Simulation summary

We ran a Pourbaix diagram (r2SCAN, with tabulated energies of ions and oxides) on CuMo3S3 (P63/mmc) and found that its fraction of non-O, non-H atoms dissolved or released as gas at pH 0 and 0 V is 26 %, its PBR based on oxygen-containing solid products (pH 0, 0 V) is 0.0 and its thermodynamic driving force for aqueous decomposition at pH 0 and a potential of 0 V is 0.46 eV/atom.
When PbMo6Se6S2 (P-1) is calculated with a Pourbaix diagram (r2SCAN, with tabulated energies of ions and oxides), the fraction of non-O, non-H atoms dissolved or released as gas at pH 0 and 0 V is 20 %, the PBR based on oxygen-containing solid products (pH 0, 0 V) is 0.0 and the thermodynamic driving force for aqueous decomposition at pH 0 and a potential of 0 V is 0.27 eV/atom.